KEuAsSe$_3$ (P2$_1$/c, #14) by the Hubbard-I limit (on PBEsol, with multiplets scaled to measurement) -> Hubbard-I f-ion valence 2
NpTi$_2$O$_6$ (C2/m, #12) by the Hubbard-I limit (on PBEsol, with multiplets scaled as the lanthanides' are) -> Hubbard-I f-ion valence 4, valence-band-to-f charge-transfer energy in the Hubbard-I approximation 2.1 eV